{"compound": "AsNS₂F₆", "space_group": "C2/m", "system": "at 1 GPa", "method": "r2SCAN+D3(BJ)", "lattice constant a [Å]": 9.279, "lattice constant b [Å]": 6.164, "lattice constant c [Å]": 5.140, "density [g/cm³]": 3.017, "mean distance to the nearest neighbour [Å]": 1.664, "shortest distance from As to its first shell of neighbours [Å]": 1.735, "lab value": "AsNS2F6 (C2/m): a = 9.554, b = 6.597, c = 5.302 Å (single crystal, 293 K, single-crystal X-ray diffraction, on the paper's own axes); AsNS2F6 (monoclinic, C2/m) at ambient pressure: density 2.66 g/cm³ (single crystal, 293 K, X-ray density, X-ray diffraction)"}
{"compound": "Hf₅S₂Se₆Te₂", "space_group": "P3m1", "method": "rVV10", "lattice constant a [Å]": 3.805, "lattice constant c [Å]": 31.34, "density [g/cm³]": 7.121, "mean distance to the nearest neighbour [Å]": 2.697}